Simulation summary

| formula | space group | system | theory | result | measured |
|---|---|---|---|---|---|
| low cristobalite (silica) | - | (101) facet | DFT (r2SCAN) | surface energy 1.71 J/m2 | SiO2 (phase not stated): mean surface energy = 0.2577 J/m² (powder, filler surface in air, sum of dispersion and polar components, gravimetric wetting measurement) |
| Cd2Be3Se4S | P1, triclinic | - | r²SCAN+rVV10 | calculated band gap 2.75 eV | - |
| RbAgHfSeS2 | P2_1/m, monoclinic | - | DFT (r2SCAN) | bulk modulus 35 GPa | - |
| Co19Ir5 | P-6m2, hexagonal | - | DFT (r2SCAN) | largest atomic moment 2.01 μB; magnetisation 1.64 T; size of the spin polarisation at Fermi level 59 %; lead of parallel spins over the best other order 70 meV per magnetic atom | - |
| MS2-LiB | P63/mmc | - | r²SCAN+rVV10 | calculated band gap 0.00 eV | - |
| strontium zirconate | R-3c, rhombohedral | - | DFT (r2SCAN) | net moment 0.00 μB/atom | - |
| Pd11Se10 | P4/mmm | - | DFT (PBEsol) | calculated band gap 0.00 eV | - |
| calcium titanate-type magnesium aluminate | - | - | DFT (r2SCAN) | bulk modulus 218 GPa | bulk modulus = 204 GPa (powder, X-ray diffraction in a helium-loaded diamond anvil cell) |
| Ca2Cu(PO4)2 | C2/m, monoclinic | - | r²SCAN+U+rVV10 | density 3.37 g/cm³; energy above competing phases 13 meV/atom | - |
| SnB2O4 | Pbcn, orthorhombic | - | DFT (r2SCAN) | energy of formation -2.19 eV/atom | - |
| Cu23ZnAs7PoS32 | Cm, monoclinic | - | r²SCAN, from the elastic constants | longitudinal sound speed of a polycrystal 5.12 km/s; shear sound speed of a polycrystal 2.62 km/s; Debye temperature from the elastic constants 329 K | - |
| BeAl2SeS3 | Pnma | (100) surface | r²SCAN+rVV10 | ionization energy 6.05 eV | - |
| Ti3CrC4 | R-3m | - | DFT (r2SCAN) | density 5.18 g/cm³; cohesive energy 6.69 eV/atom; states at Fermi level 0.201 per eV per atom | - |
| W17InAs2 | I4mm, tetragonal | - | DFT (r2SCAN) | energy of formation 0.03 eV/atom | - |
| MgIn10Se10S6 | R3m, rhombohedral | - | DFT (r2SCAN) | volume 25.9 Å³/atom | - |
| Fe2Ga5Si | Pnnm, orthorhombic | - | DFT (r2SCAN) | energy of formation -0.07 eV/atom | - |